First-principles data

Compound & Space group & Case & Theory & Remark & Result & lab value \\
\hline
CoPd3Si8 & Cmmm & - & WC & - & density of states within about 0.4 eV of the Fermi level 0.272 states/eV per atom & - \\
MgMnZnN3 & Cc & spins ferromagnetic & optB88-vdW & - & magnetic moment 0.3 μB/atom & - \\
NiCu$_7$ & #65 & - & GFN1-xTB (tight binding) & - & shear modulus (Hill average) 18.37 GPa; Young's modulus (Hill average) 50.93 GPa & - \\
PbSnNF & - & two-dimensional structure, in-plane strain: +1.2%, biaxial & DFT (PBE) & - & computed band gap 0.2 eV & - \\
beta-H$_2$CoO$_2$ & - & (0001) plane strained biaxially by +1.6% & rev-vdW-DF2 & doubtful: the average over energy may be far from the value at the Fermi level itself, and can even change the other way & density of states within about 0.2 eV of the Fermi level 0.998 states/eV per atom & - \\
CaPbTi$_2$O$_6$ & #25 & - & revTPSS & doubtful & hole mass (harmonic mean over directions) 1.361 m_e & - \\
NaCu$_2$ & #191 & - & DFT (r2SCAN) & - & volume 15 Å³/atom & - \\
α-cristobalite-like CO$_2$ & - & - & DFT (PBEsol) & without LO-TO splitting & highest zone-center phonon 1242 cm-1 & CO2 (alpha-CO2 (cubic), Pa-3): highest zone-centre phonon 2344 cm⁻¹ (film, 65 K, infrared transmission spectroscopy) \\
TiSiC$_2$ & #156 & (0001) plane strained biaxially by +1.5% & hybrid DFT (HSE06) & - & computed band gap 2.0 eV & - \\
Hf2Ti2NbN5 & Cm & - & PET-OMat-S (machine-learned potential) & - & formation energy -1.6 eV/atom & - \\
In$_3$GaTe$_2$Se$_2$ & #22 & -2% uniaxial deformation along [001] & DFT (r2SCAN) & - & energy relative to the unstrained cell 1.441 meV/atom; uniaxial stress, positive in tension -0.745 GPa & - \\
CoSnH$_3$ & #63 & - & rev-vdW-DF2 & - & volume 10 Å³/atom & - \\
Sr2TiMnO6 & Fm-3m & -1.2% biaxial strain in the (001) plane & DFT (LDA) & - & volume 11 Å³/atom & - \\
LaYO3 & P3m1 & at 5 GPa & DFT (PBEsol) & - & change in volume -3.559 % & - \\
CoNiGeSi & #31 & (001) biaxial strain, ε$_∥$ = -3.6%, ε$_⊥$ = 0 & DFT (PBEsol) & - & computed band gap 0.0 eV & - \\
Hf$_3$GeO$_8$ & #65 & - & DFT (PBEsol) & doubtful & electron effective mass 0.75 m_e & - \\
InAlPBi & #160 & - & PET-MAD-S 1.6 (machine-learned potential) & - & bulk modulus 51 GPa & - \\
HfZrS4 & - & sheet & DFT (r2SCAN) & - & electron affinity 5.2 eV & - \\
BiMnPtO5 & P-1 & - & PBE+U & - & largest spin moment on one atom 3.920 μB & - \\
PbHg$_5$S$_2$Se$_4$ & #8 & - & DFT (PBEsol) & - & volume 29 Å³/atom & - \\
GeO & P4/nmm & - & hybrid DFT (HSE06) & - & computed band gap 1.7 eV & - \\
Fe2AlB2 & Cmmm & +0.5% biaxial strain in the (100) plane & SevenNet-l3i5 (machine-learned potential) & - & energy relative to the unstrained cell 0.222 meV/atom; mean in-plane stress, positive in tension 0.795 GPa & - \\
NaAgClBr & #160 & (0001) biaxial strain, ε$_∥$ = +3%, ε$_⊥$ = 0 & PBE+D3 & without LO-TO splitting & highest zone-center phonon 156 cm-1 & - \\
MgPbSSe & #160 & - & rSCAN & - & hole mass (harmonic mean over directions) 0.319 m_e & - \\
ordered Ge$_{0.875}$Sn$_{0.125}$ & #146 & - & DFT (LDA) & - & density 6.063 g/cm³; mean distance to the nearest neighbour 2.471 Å; lattice constant a 10.02 Å; lattice constant c 5.927 Å; mean distance from the Sn site to its 4 nearest neighbours 2.651 Å & - \\
HfV$_3$O$_8$ & #12 & - & PET-OMat-S (machine-learned potential) & - & bulk modulus 219 GPa & - \\
Pb$_3$VMnO$_8$ & #160 & - & DFT (PBEsol) & doubtful & hole mass (harmonic mean over directions) 2.163 m_e & - \\
W4S5Se3 & P3m1 & -1.5% biaxial strain in the (0001) plane & PBE+D3(BJ) & - & computed band gap 0.8 eV & - \\
SrIBr & #129 & at 0.5 gigapascals & DFT (PBE) & - & computed smallest direct gap 3.243 eV & SrIBr (Pnma) at ambient pressure: optical gap 5.7 eV (78 K) \\
TlInSSe & R3m & - & DFT (PBEsol) & doubtful: the gap is so narrow that the bands may be crossed or inverted & computed smallest direct gap 0.644 eV & - \\
NbC & #194 & at 10 gigapascals & CHGNet 0.3.0 (machine-learned potential) & - & volume 12 Å³/atom & NbC (Fm-3m) at ambient pressure: volume 11.16 Å³/atom (diffraction) \\
SnBrI & - & two-dimensional structure, in the unit cell of PbBrI & DFT (PBEsol) & doubtful & ionization potential 6.3 eV & - \\